First-principles data

[HSEsol] MgZn3S4 (I-42m): calculated band-gap energy = 3.5 eV [experiment: Zn0.75Mg0.25S (alloy, P63mc): band gap 3.95 eV (film, 300 K, optical transmission)]